First-principles data

## YBiAsCl3 (space group P-3)
r2SCAN+rVV10 results
K0: 16 GPa

## indium monosulfide (space group #160)
r2SCAN+rVV10 results
E_f: -0.69 eV/atom
lab value: InS (Pnnm): formation enthalpy -138.1 kJ/mol (298.15 K)

## La3Ni4 (space group #148)
DFT (r2SCAN) results
K0: 71 GPa

## ZrSn2O6 (space group #60)
DFT (r2SCAN) results
E_f: -2.46 eV/atom

## Ba2Mg4Ni6Cu3 (space group #166)
DFT (r2SCAN) results
elastic shear modulus: 25 GPa
Young's modulus (Y): 58 GPa

## ZrCoGe (space group #62)
DFT (r2SCAN) results
mean atomic volume: 15.6 Å³ per atom

## BaHfAs2 (space group #166)
r2SCAN+rVV10 results
K0: 72 GPa

## AgHg2GaS4 (space group I-42m)
DFT (r2SCAN) results
mean atomic volume: 23.7 Å³ per atom

## half-Heusler ZrCoBi(111) surface, no spin
DFT (r2SCAN) results
remark: may be polar
surface energy γ: 1.69 J/m2

## OsIr (space group #164)
DFT (r2SCAN) results
elastic shear modulus: 206 GPa
Young's modulus (Y): 526 GPa

## garnet-type calcium scandium germanate
DFT (r2SCAN) results
elastic shear modulus: 71 GPa
Young's modulus (Y): 180 GPa

## AgScZr2Te6 (space group #149)
DFT (r2SCAN) results
calculated density: 6.00 g/cc
E_coh: 4.19 eV/atom

## TlMn7O12 (space group Im-3)
DFT (r2SCAN) results
E_f: -1.91 eV/atom

## gallium(III) sulfide (space group #166)
r2SCAN+rVV10 results
elastic shear modulus: 27 GPa
Young's modulus (Y): 68 GPa

## Ta4RePt2 (space group P21/m), (30-2) surface
DFT (r2SCAN) results
vacuum work function: 4.72 eV

## NaTaN2 (space group P-62m)
hybrid DFT (HSE06) results
computed direct band gap: 3.53 eV

## Mg2SnO4 (space group P4122)
DFT (r2SCAN) results
calculated density: 4.76 g/cc
energy above the convex hull of competing phases: -11 meV per atom
E_coh: 5.09 eV/atom
lab value: Mg2SnO4 (Fd-3m): density 4.74 g/cm³

## Ca3LaH9 (space group #8), neutral lanthanum vacancy defect (Vac_La), La-rich
DFT (r2SCAN) results
E_f: 6.00 eV

## 1T-nickel ditelluride (space group #164)
r2SCAN+rVV10 results
mean atomic volume: 22.6 Å³ per atom
lab value: volume 22.94 Å³/atom (diffraction)

## Al2AsP (space group #156)
DFT (r2SCAN) results
net magnetization: 0.00 Bohr magnetons per atom

## zinc tantalate (space group #150)
DD-r2SCANH with spin-orbit coupling results
difference between the lowest direct and fundamental band gaps (E_dir − Eg) in DD-r2SCANH: 0.00 eV

## Al3VO6 (space group R3)
DFT (r2SCAN) results
net magnetization: 0.00 Bohr magnetons per atom

## In2TeSe (space group #160)
hybrid DFT (HSE06) results
computed bandgap: 1.21 eV

## bridgmanite (magnesium metasilicate) (space group #62), (001) surface
DFT (r2SCAN) results
surface energy γ: 1.09 J/m2